With rev-vdW-DF2, we obtain for SbSCl [P3m1] a volume of 26.3 Å³/atom.
Calculations on rhombohedral ordered PbCdS1.5Se0.5 [R-3m] with r²SCAN yield a volume of 23.9 Å³/atom.
With r²SCAN, we obtain for orthorhombic Hf2Zr4TiVN4 [Imm2] a volume of 14.7 Å³/atom.
Calculations on tetragonal SnCd4Se5 [I-4] (+2% (001) biaxial strain) with r2SCAN+rVV10+SOC yield a volume of 30.2 Å³/atom.
With r²SCAN, we obtain for tetragonal Fe2PtPd [P4/mmm] a volume of 13.8 Å³/atom.
Calculations on tetragonal TaTi2W3 [P4/mmm] with PET-OMat-S (machine-learned potential) yield a volume of 16.4 Å³/atom.
With PET-MAD-S 1.6 (machine-learned potential), we obtain for orthorhombic MgHg2SSe2 [Immm] a volume of 22.2 Å³/atom.
With LDA, we obtain for SnGe4C7 [P3m1] a volume of 11.0 Å³/atom.
Calculations on tetragonal vanadium diantimonide [I4/mcm] (-2% (110) biaxial strain) with r2SCAN+D3(BJ) yield a volume of 19.0 Å³/atom. Experiment gives unstrained VSb2 (I4/mcm) a volume of 20.18 Å³/atom (293 K, diffraction).
With GGA-PBEsol, we obtain for monoclinic Cs2OsO2F4 [C2/m] a volume of 18.6 Å³/atom.
Calculations on orthorhombic ordered Ga0.2Al0.8N [Immm] (under an applied pressure of 9 GPa) with SCAN+rVV10 yield a volume of 8.1 Å³/atom.
With OFR2, we obtain for cubic Rb2AgRhF6 [Fm-3m] a volume of 16.0 Å³/atom.
With HISS+SOC, we obtain for tetragonal Nb2Pt [I4/mcm] a volume of 17.4 Å³/atom.
With r²SCAN, we obtain for RuB2-type osmium diboride a volume of 9.1 Å³/atom. Measurements on it find a volume of 9.18 Å³/atom (diffraction).
Calculations on monoclinic ordered Zn0.75Hg0.25S0.25Se0.25Te0.5 [Cm] with HSE06 yield a volume of 26.6 Å³/atom.
With rVV10, we obtain for Ge4SF6 [R3] (at 1.5 GPa) a volume of 16.3 Å³/atom.